orthorhombic Hf2TaB2C2 (space group Immm, orthorhombic) / PBE / volume: 11 Å³/atom
monoclinic TiCl3 (titanium trichloride) (space group C2/m, monoclinic) / r2SCAN+rVV10 / volume: 23 Å³/atom; vs lab value: volume = 23.39 Å³/atom (diffraction)
cubic Rb2LuIO6 (space group Fm-3m, cubic) / r²SCAN / volume: 14 Å³/atom
CsKCdTe2 (space group I-4m2) / HSEsol / volume: 39 Å³/atom
BiCrCl6 (space group P-31c) / r2SCAN+rVV10 / volume: 27 Å³/atom
cubic OsSi2 (osmium disilicide) (space group Fm-3m, cubic) / PBE / volume: 16 Å³/atom
YPt4Al (space group P63mc) / r²SCAN / volume: 17 Å³/atom
rhombohedral Zr3N3SF (space group R-3m, rhombohedral) / r2SCAN+rVV10 / volume: 14 Å³/atom
CuAl2-type dichromium boride / PBE / volume: 9 Å³/atom; vs lab value: volume = 9.67 Å³/atom (diffraction)
YCoGa (space group P-62m) / r²SCAN / volume: 18 Å³/atom
tetragonal LiTlMgTe2 (space group I-4m2, tetragonal) / HSEsol / volume: 29 Å³/atom
tetragonal AcMn2Ge2 (space group I4/mmm, tetragonal) / r²SCAN / volume: 21 Å³/atom